First-principles data

At the r²SCAN level, ordered MoS1.5Se0.5 (R3m, #160) (remark: doubtful: it includes the strain energy of another functional's geometry) shows a ΔEf of -0.93 eV per atom.
At the PET-MAD-S 1.6+D3(BJ) (machine-learned potential) level, C6F4Cl2 (P21/c, #14) shows a polycrystalline shear modulus in the Voigt-Reuss-Hill approximation of 4.11 GPa, a Young's modulus E in the Hill approximation of 10.78 GPa and a νH of 0.311.
At the GGA-PBEsol level, Zn5Pd4Rh (P4/mmm, #123) shows a V/N of 13.6 Å³/atom.
According to r²SCAN, Ta5WRu6 (Immm) has a density of states N(E) averaged over approximately EF ± 0.4 eV of 0.506 states/eV per atom, a polycrystalline shear modulus in the Voigt-Reuss-Hill approximation of 114.5 GPa, a Young's modulus E in the Hill approximation of 301.7 GPa, a νH of 0.317, an isotropic aggregate VP of 5.332 km s⁻¹ and a polycrystalline transverse sound velocity of 2.758 km s⁻¹.
At the r²SCAN+rVV10 level, PtTiHf2Se8 (P2/m, #10) (under an applied pressure of 2 GPa) (remark: doubtful: the average over energy may be far from the value at the Fermi level itself, and can even change the other way) shows a density of states N(E) averaged over approximately EF ± 0.4 eV of 0.170 states/eV per atom.
At the GGA-PBEsol level, Co4Hf5Ge (P4/mmm, #123) shows a ρ of 12.74 g/cm3, an avg. NN distance rNN of 2.699 angstrom, a unit-cell parameter a of 3.072 angstrom, a lattice constant c of 16.59 angstrom and a mean distance between the cobalt site and the 8 closest atoms of 2.689 angstrom.
At the DFT-LDA level, V2Se3SH2 (R3m, #160) shows a harmonic average of the effective mass of holes over crystal directions of 1.699 m_e.
According to r²SCAN, Fe2CeBaO6 (P4/mmm, #123) (remark: doubtful) has a V/N of 11.9 Å³/atom.
At the r²SCAN level, Sc3MgO (Cmcm, #63) shows a density of states N(E) averaged over approximately EF ± 0.2 eV of 0.681 states/eV per atom and a structural energy difference relative to the Pm-3m form of 57.59 meV atom⁻¹.
At the GGA-PBEsol level, ordered Sn1.5Ge3.5Pb (Cm, #8) shows a computed band gap of 0.00 eV.
At the HSE level, Si2CN4 (Aea2, #41) shows a computed smallest direct gap of 5.864 eV and a harmonic average of the effective mass of holes over crystal directions of 1.872 m_e.
At the DFT-LDA level, Ta2TiSe4 (C2/m, #12) shows a density of states N(E) averaged over approximately EF ± 0.2 eV of 0.644 states/eV per atom, a spin polarisation in the vicinity of the Fermi level of 12.89 % and a max. atomic spin moment ms of 0.574 μB.
According to PBEsol+DMFT, Co2PtAl3 (P4/mmm) has a maximum PM-phase persistent d-shell moment of 0.126 μB, a maximum equal-time d-shell moment of 1.317 μB and a quasiparticle mass enhancement factor m*/mb of 1.265.
Experiment gives C10H10Cl4N2Pt (C2/m) at ambient pressure a volume of 11.74 Å³/atom (173 K, diffraction). According to r²SCAN+D3(BJ), C10H10Cl4N2Pt (C2/m, #12) (under an applied pressure of 6 GPa) has a V/N of 9.6 Å³/atom.
At the r²SCAN level, MgCu6Ge (Cmmm, #65) (ordered P4/mmm structure) shows a unit-cell parameter a of 5.371 angstrom, a b of 5.373 angstrom, a lattice constant c of 7.003 angstrom, a ρ of 7.859 g/cm3 and an avg. NN distance rNN of 2.561 angstrom.
At the Stillinger-Weber (force field) level, ordered HgS0.25Te0.75 (R3m, #160) shows a polycrystalline shear modulus in the Voigt-Reuss-Hill approximation of 15.88 GPa, a Young's modulus E in the Hill approximation of 42.86 GPa, an elastic modulus C11 of 71.11 GPa, an elastic modulus C12 of 37.59 GPa, an elastic modulus C13 of 34.13 GPa and an elastic modulus C33 of 73.29 GPa.
At the rVV10 level, Al2InB5N8 (P3m1, #156) (lattice fixed to that of GaAl2B5N8) shows a computed band gap of 0.00 eV.
According to HSEsol, AlV2 (I4/mmm, #139) has a lowest q = 0 optical phonon frequency ν_opt (minus sign if imaginary) of 289.5 cm⁻¹.
At the MN15-L level, TiMnCo4 (F-43m) (+3% biaxial strain in the (001) plane) (remark: doubtful) shows a magnetic moment per atom of 1.58 μ_B/atom.
According to r²SCAN, Be3Mg2S4Se (Imm2, #44) has a ΔEf of -1.26 eV per atom.
According to r²SCAN, BaSc4O7 (Pmmn) (remark: doubtful) has a harmonic average of the effective mass of holes over crystal directions of 3.231 m_e.
According to GGA-PBEsol, PdCo3Mn4 (P4/mmm, #123) has a ΔEf of 0.02 eV per atom.
According to LDA (VWN), Pb3MgS2SeTe (I4mm, #107) (uniaxial [110] strain of +1.6%) has a computed smallest direct gap of 0.604 eV.
In the lab, Kr (solid, Fm-3m) shows an exciton binding energy of 1.53 eV (depends on the exciton model applied). In the lab, Kr (solid, Fm-3m) at ambient pressure shows a refractive index of 1.367 (at 589 nm, 67 K). According to HSE06+BSE, Kr (krypton) (Fm-3m, #225) (under an applied pressure of 3 GPa) has an EB of the lowest-lying direct exciton of 1.065 eV, an energy of the first bright exciton of 7.874 eV and a real part of the complex refractive index at 589 nm with excitonic effects of 1.661.